| Crystal | Space group | System | Method | Theoretical band gap [eV] | lab value |
|---|---|---|---|---|---|
| InB7P8 | Pmm2 | - | GFN1-xTB (tight binding) | 0.00 | - |
| ordered Cd0.75Zn0.25O | Pm-3m | - | PBEsol | 0.00 | Cd0.75Zn0.25O (alloy, Fm-3m): optical gap = 2.8 eV |
| wurtzite BN | - | [1-100] axis strained uniaxially by +1% | GW (G0W0 from PBE) | 6.69 | unstrained BN (hexagonal, P63/mmc): band gap = 5.95 eV (single crystal, direct, estimated from experiment) |
| Li2CoNiO4 | Imma | relaxed from Imma structure 1 | PBEsol | 0.00 | - |